Calculated properties

We ran DFT-r2SCAN on InPdMg (space group Pnma) and found that its V/N is 18.6 Å³/atom. When Hg2SrO2 (space group C2/m) is calculated with DD-RSH-CAM with spin-orbit coupling, the theoretical electronic band gap is 3.13 eV. We ran r²SCAN+rVV10 on Hg5ZrMg3 (space group R3m) and found that its crystal density is 9.95 g/cm^3, its ΔE vs. competing phases is 59 meV/atom, its energy of cohesion is 1.86 eV/atom and its density of states at the Fermi level is 0.40 per eV per atom. We ran DFT-r2SCAN on TcBe4C3 (space group R-3m) (remark: the magnetic order is undecided) and found that its net magnetization is 0.00 μB/atom. We ran DFT-r2SCAN on Ca2As (space group R-3m) and found that its net magnetization is 0.00 μB/atom. We ran DFT-r2SCAN on Os2LaGe7 (space group Cmmm) and found that its V/N is 20.2 Å³/atom. When Th2CaAs3 (space group Immm) is calculated with DFT-r2SCAN, the net magnetization is 0.00 μB/atom. We ran r²SCAN, of the electrons alone, at long wavelengths on Na2SiS3 (space group Cmc21) and found that its refractive index n is 1.876 and its double refraction is 0.077. We ran r²SCAN+rVV10 on SrO (space group P63/mmc) and found that its formation energy from the elements is -3.00 eV/atom. In experiments on SrO (Fm-3m), the formation enthalpy is -592 kJ/mol (298 K, Kubaschewski thermochemical tables). We ran r²SCAN+rVV10 on RhAgRb2F6 (space group Fm-3m) and found that its formation energy from the elements is -2.29 eV/atom. When Ac2O2Te (space group P-3m1) is calculated with r²SCAN+rVV10, the crystal density is 8.22 g/cm^3, the ΔE vs. competing phases is 126 meV/atom and the energy of cohesion is 6.37 eV/atom. We ran DFT-r2SCAN on NaSiPS (space group I212121) and found that its formation energy from the elements is -0.68 eV/atom. When YNi2B2C (space group I4/mmm) is calculated with DFT-r2SCAN, the formation energy from the elements is -0.56 eV/atom. When Ga6Ba (space group Cmmm) is calculated with DFT-r2SCAN, the formation energy from the elements is -0.28 eV/atom. We ran r²SCAN, of the electrons alone, at long wavelengths on Na2AuAs (space group Cmcm) and found that its double refraction is 2.106 and its refractive index n is 3.632. We ran r²SCAN+rVV10 on SnBiCsSe3 (space group P3m1) and found that its crystal density is 6.13 g/cm^3, its ΔE vs. competing phases is 21 meV/atom and its energy of cohesion is 3.24 eV/atom. We ran DFT-PBEsol on InZr3N (space group Pm-3m) and found that its V/N is 17.8 Å³/atom. When ReMo3 (space group R-3m) is calculated with DFT-r2SCAN, the crystal density is 12.77 g/cm^3, the ΔE vs. competing phases is 29 meV/atom, the energy of cohesion is 6.09 eV/atom and the density of states at the Fermi level is 0.83 per eV per atom. When dolomite-type BaSnB2O6 is calculated with r²SCAN+rVV10, the theoretical smallest direct band-gap energy Eg,dir is 4.86 eV. We ran r²SCAN+rVV10 on stannite AZTS and found that its electron effective mass is 0.16 m0. We ran DFT-r2SCAN on Al2MgTe2S2 (space group R-3m) and found that its electron effective mass is 0.38 m0. We ran DFT-r2SCAN on Sn2Hf3ScB4 (space group P3m1) and found that its net magnetization is 0.00 μB/atom. When CoLi3N2 (space group P-4m2) is calculated with DFT-r2SCAN, the formation energy from the elements is -0.36 eV/atom. When SnK2I2F2 (space group I4/mmm) is calculated with optB86b-vdW, the crystal density is 3.97 g/cm^3 and the ΔE vs. competing phases is 68 meV/atom. When ScBC (space group P-6m2) is calculated with linear response in PBEsol, the electron-phonon coupling constant λ is 0.15. We ran DFT-r2SCAN on NaCsH2 (space group P4/mmm) and found that its theoretical electronic band gap is 1.53 eV. When scandium oxide hydroxide (space group R3m) is calculated with r²SCAN+rVV10, the energy gain from the polar distortion is 27.7 meV/atom and the energy barrier for polarization reversal is 27.7 meV/atom. When CuSnSbSe3 (space group Pmn21) is calculated with r²SCAN with independent particles and HSE06's gap, the photovoltaic efficiency limit for an absorber thickness of 50 nm is 8.6 %. We ran DFT-r2SCAN on HfTaB4 (space group Immm) and found that its crystal density is 11.79 g/cm^3, its ΔE vs. competing phases is 23 meV/atom, its energy of cohesion is 7.40 eV/atom and its density of states at the Fermi level is 0.21 per eV per atom. We ran DFT-PBEsol on TiBCl (space group P-3m1) and found that its net magnetization is 0.00 μB/atom. When Cs3BP2 (space group C2/c) is calculated with r²SCAN+rVV10, the dn_avg/dP is 40.73 10⁻³ per GPa, the highest photoelastic stress coefficient is 32.78 per TPa, the highest AO figure of merit for longitudinal acoustic waves is 72 10⁻¹⁵ s³/kg and the maximum n⁷p²/(ρv) for Brillouin scattering is 1182.2 10⁻⁹ m² s/kg. When AgTlTe (space group Pnma) is calculated with DFT-HSE06, the theoretical electronic band gap is 1.08 eV.